DFT results

crystal; symmetry; functional; volume [Å³/atom]; measured
GeSb2Te4; C2/m; rev-vdW-DF2; 31.1; -
SiSb2Te4; R-3m; rev-vdW-DF2; 30.4; -
In4SiCS2; I-42m; PET-OMAD-S+D3(BJ) (machine-learned potential); 22.9; -
YAu2Ga2; I4/mmm; DFT-PBEsol; 19.3; -
Ta2Nb6Co; Immm; DFT-r2SCAN; 17.1; -
marshite (CuI); -; r²SCAN+D4; 26.9; volume = 29.08 Å³/atom (diffraction)
Co2Os2Ga; Cm; DFT-PBEsol; 12.3; -
epsilon-InSe; -; rev-vdW-DF2; 29.9; -